DFT results

With PBEsol, we obtain for RhNiAl2 [P4/mmm] a lattice constant a of 2.931 Å, a lattice constant c of 5.813 Å, a density of 7.169 g/cm³ and a mean distance to the nearest neighbour of 2.514 Å.
With PBEsol, we obtain for Ca2ZnN2 [#139] a lowest optical phonon at the zone centre (negative if imaginary) of 163.1 cm⁻¹, a mean lattice thermal conductivity at 300 K of 11.24 W/(m K), a lattice thermal conductivity across the c axis at 300 K of 9.860 W/(m K), a lattice thermal conductivity along the c axis at 300 K of 14.00 W/(m K) and a mean lattice thermal conductivity at 300 K with a single isotope of each element of 11.97 W/(m K).
With SevenNet-l3i5 (machine-learned potential), we obtain for CuWAl6 [#123] (remark: without LO-TO splitting) a top optical phonon of 348 cm⁻¹.
Calculations on AlB2N2P [#119] (+1.2% biaxial strain in the (001) plane) with PBEsol on HSE06 bands with spin–orbit coupling yield an electron mobility at 300 K (mean over directions) of 361.7 cm²/(V s), an electron mobility at 300 K (in the strained plane, on average) of 475.6 cm²/(V s), an electron mobility at 300 K (normal to the strained plane) of 133.8 cm²/(V s), a hole mobility at 300 K (mean over directions) of 137.9 cm²/(V s), a hole mobility at 300 K (in the strained plane, on average) of 170.5 cm²/(V s) and a hole mobility at 300 K (normal to the strained plane) of 72.80 cm²/(V s).
With WC, we obtain for TiAl3-type NbGa3 a density of states within about 0.2 eV of the Fermi level of 0.161 states/eV per atom and a mean Fermi velocity of 3.478 10⁵ m/s.
Calculations on L12 Ag3Mg with PBEsol yield a resistivity at 300 K of 3.0 μΩ cm.
Calculations on MgCu2-type SrPt2 with r2SCAN yield an electron-phonon coupling constant λ of 0.532 and an electrons' mean free path at 300 K of 5.855 nm.
Calculations on SrGaSnH [#156] with PBEsol (remark: doubtful) yield a mean electron mass of 0.19 electron masses.
Calculations on NaNCO [R3m] (+0.5% biaxial strain in the (0001) plane) with PET-MAD-S 1.6 (machine-learned potential) yield a volume of 14.0 Å³ per atom. As measured, unstrained NaNCO (R3m) has a volume of 13.93 Å³/atom (diffraction).
Calculations on YB2 [P6/mmm] (on the lattice of ScB2) with PBE yield a lowest optical phonon at the zone centre (negative if imaginary) of 456.1 cm⁻¹.
Calculations on Rb2PtC2 [#164] (on the lattice of Cs2PtC2) with HSE06 yield a calculated band gap of 1.57 eV.
With r2SCAN, we obtain for B2 CoGa [Pm-3m] a resistivity at 300 K of 6.6 μΩ cm.